Nd4Te3 (space group I-43d) was studied in r2SCAN+rVV10 (remark: 4f moments left out), where its magnetization M equals 0.00 μB per atom. Within r2SCAN+rVV10, a (102)-oriented AgGaHgSe4Zn surface (space group I-4) is found to have a specific surface energy of 0.46 J m-2. Within r²SCAN, Bi7Cu7O8RuSe8Sr (space group Pm) is found to have a D_calc of 8.34 g/cc, an E_compound − E_competing phases of 46 meV/atom and an atomization energy per atom of 3.75 eV per atom. Co3IrPd4 (space group P4mm) was studied in r²SCAN, where its maximum local moment m_max equals 2.21 μB, its saturation magnetization equals 0.91 T, its absolute value of the spin polarization at E_F equals 43 % and its energy of the lowest non-ferromagnetic order relative to the ferromagnetic state equals 15 meV per magnetic atom. Within r²SCAN, a (001)-oriented HfN4Ta2 surface (space group Cmcm) is found to have a specific surface energy of 1.52 J m-2. Ac3LiMnO6 (space group R-3c) was studied in r2SCAN0, where its average volume per atom equals 14.2 Å^3/atom. Within HSE, scandium orthovanadate (ScVO4) (space group Cmcm) is found to have a theoretical band gap of 4.63 eV. In experiments on ScVO4 (I41/amd), the optical gap is 3.49 eV (77 K, lowest band of the luminescence excitation spectrum). Within HSE, Al2CaO6Th (space group Pmc21) is found to have a theoretical band gap of 6.41 eV. Se12SnTh4Y2 (space group P-1) was studied in G0W0 with spin-orbit coupling, where its theoretical band gap equals 0.78 eV. BaHf4Se12Y2 (space group C2/m) was studied in r²SCAN, where its average volume per atom equals 29.8 Å^3/atom. calcium silicon nitride (CaSiN2) (space group I-42d) was studied in DD-r2SCANH, where its DD-r²SCANH E_g(min. direct) − E_g(fundamental) equals 0.17 eV. Within r²SCAN, Al2Mg25O28 (space group R-3m) is found to have a shear modulus μ of 128 GPa and a tensile modulus of 306 GPa. Within HSE06+D3, rubidium tetrathiotungstate (Rb2WS4) (space group P21/m) is found to have a theoretical band gap of 2.91 eV. Within r2SCAN+rVV10, Be2CuGaHgTe5 (space group C2221) is found to have an average volume per atom of 26.4 Å^3/atom. Ac5F3Sb4 (space group P-1) was studied in r2SCAN+rVV10, where its D_calc equals 7.53 g/cc and its atomization energy per atom equals 5.23 eV per atom. GaV4S8 (space group F-43m) was studied in HSE, where its theoretical smallest valence-to-conduction band separation at the same k-point equals 0.96 eV. Experimentally, it has a band gap of 0.26 eV (cubic lacunar spinel, single crystal, 300 K, infrared reflectivity). InPdSn (space group Cmce) was studied in r²SCAN, where its magnetization M equals 0.00 μB per atom. Within r2SCAN+rVV10, a (100) slab of iridarsenite (iridium diarsenide) (space group P21/c) is found to have a specific surface energy of 1.48 J m-2. Within r2SCAN+rVV10, a (011)-oriented Mo2N5V surface (space group Cmcm) is found to have a specific surface energy of 0.88 J m-2. AsNaP5Pd3 (space group C2/c) was studied in r²SCAN, where its enthalpy of formation equals -0.48 eV per atom. a (010)-oriented AlBMo MAB phase surface (sites: 1) was studied in RPA, on RPBE's structures, where its H adsorption energy (RPA) equals -0.68 eV. Within r2SCAN+rVV10, a neutral Sn-site vacancy (VSn) in Cl39HK8Sn8Sr8 (space group P1) (tin-rich environment) is found to have an E_f of 1.12 eV. HfN2Zn (space group P3m1) was studied in r2SCAN+rVV10, where its B_0 equals 204 GPa. Within r²SCAN, a (103)-oriented CuRh5 surface (space group P4/mmm) is found to have a specific surface energy of 2.13 J m-2. Within r²SCAN, O5SbV (space group Pnna) is found to have a shear modulus μ of 39 GPa and a tensile modulus of 97 GPa. In2La (space group Imma) was studied in r²SCAN, where its average volume per atom equals 28.5 Å^3/atom. Within r²SCAN, a (131)-oriented CaGe3Pr surface (space group Cmcm) is found to have a specific surface energy of 0.63 J m-2. Within GGA-PBEsol, Al2B4C5Ti5W4 (space group P63/mmc) is found to have a shear modulus μ of 171 GPa and a tensile modulus of 419 GPa. Within r²SCAN, Y2Sc2SnSiO (space group P4/nmm) is found to have a B_0 of 88 GPa. IrO32Sr16TaTi6 (space group P2/m) was studied in r2SCANh, where its magnetization M equals 0.00 μB per atom. Gd2MgNiO6 (space group P21/c) was studied in r²SCAN, where its magnetization M equals 0.00 μB per atom. chalcostibite CuSbS2 (space group Pnma) was studied in the study of doping limits (r2SCAN+rVV10, against HSE06's band edges), where its E_CBM − E_pin for n-type doping equals 0.63 eV and its p-type doping limit above the VBM equals -0.25 eV.